With r2SCAN+rVV10, we obtain for CsTi2OTe2 (space group P4/mmm, No. 123) a largest local moment of 0.69 Bohr magnetons, a saturation magnetisation μ_0M_s of 0.00 T and a Fermi-level spin polarization magnitude of 0.00 %.

With r2SCAN, we obtain for Co5Ir (space group R-3m) a largest local moment of 2.03 Bohr magnetons, a saturation magnetisation μ_0M_s of 0.00 T, a Fermi-level spin polarization magnitude of 0.00 % and a FM stabilisation energy against the most favourable competing order of -5 meV per magnetic atom.

Calculations on NiIrO3 (space group R3c) with r2SCAN yield a largest local moment of 1.46 Bohr magnetons, a saturation magnetisation μ_0M_s of 0.23 T, a Fermi-level spin polarization magnitude of 100 % and a FM stabilisation energy against the most favourable competing order of 30 meV per magnetic atom.

With PBEsol, we obtain for NaScTe (space group I4/mmm, No. 139) (remark: the magnetic order is undecided) a largest local moment of 0.49 Bohr magnetons, a saturation magnetisation μ_0M_s of 0.00 T, a Fermi-level spin polarization magnitude of 0.00 % and a FM stabilisation energy against the most favourable competing order of -1 meV per magnetic atom.

With r2SCAN, we obtain for Mn2Fe3Sb4 (space group C2/m, No. 12) a largest local moment of 3.66 Bohr magnetons, a saturation magnetisation μ_0M_s of 0.00 T, a Fermi-level spin polarization magnitude of 0.00 % and a FM stabilisation energy against the most favourable competing order of -12 meV per magnetic atom.

Calculations on AgBi2O6 (space group C2/m, No. 12) with r2SCAN (remark: the magnetic order is undecided) yield a largest local moment of 0.41 Bohr magnetons, a saturation magnetisation μ_0M_s of 0.00 T and a Fermi-level spin polarization magnitude of 0.00 %.

Calculations on PbCu7Mn4AlGe3Se16 (space group P1, No. 1) with r2SCAN yield a largest local moment of 4.28 Bohr magnetons, a saturation magnetisation μ_0M_s of 0.00 T and a FM stabilisation energy against the most favourable competing order of -8 meV per magnetic atom.

With r2SCAN, we obtain for cubic perovskite strontium cobaltite a largest local moment of 2.17 Bohr magnetons, a saturation magnetisation μ_0M_s of 0.60 T, a Fermi-level spin polarization magnitude of 64 % and a FM stabilisation energy against the most favourable competing order of 37 meV per magnetic atom. In experiments on it, the ordered moment is 2.5 μB (cubic perovskite, single crystal, for Co, high-pressure synthesis) and the saturation moment per atom is 0.5 μB (cubic perovskite).